First-principles data

[DFT (r2SCAN)] tetragonal Mo₅Si₃, at a pressure of 4 GPa: V/N = 14.0 Å^3/atom; vs experimental value: Mo5Si3 (I4/mcm) at ambient pressure: volume = 14.17 Å³/atom (diffraction)